Computed values

Sc4GaC2Sb (P-6m2, #187) | MACE-MPA-0 (machine-learned potential) | volume: 17.7 Å³ per atom
BaLaZn2In2 (P-3m1, #164) | HSE06 | volume: 29.0 Å³ per atom
Mn3Co5RuBi3 (Imm2, #44) | MACE-MPA-0 (machine-learned potential) | volume: 14.9 Å³ per atom
Mg4Zn3O7 (I4/mmm, #139), under biaxial strain of -4.5% in the (001) plane | PET-OMat-S (machine-learned potential) | volume: 9.5 Å³ per atom
VNbAs2P2 (Cm, #8) | PBEsol | volume: 15.6 Å³ per atom
ZrTiSnS6 (P3m1, #156), -1% [11-20] uniaxial strain | HSE06+D3(BJ) | volume: 20.3 Å³ per atom
TlAu2Sb (R-3m, #166) | PBEsol | volume: 23.3 Å³ per atom
CoSi2 (I4/mcm) | HSE06 | volume: 11.7 Å³ per atom [measured: CoSi2 (Fm-3m): volume 12.87 Å³/atom (diffraction)]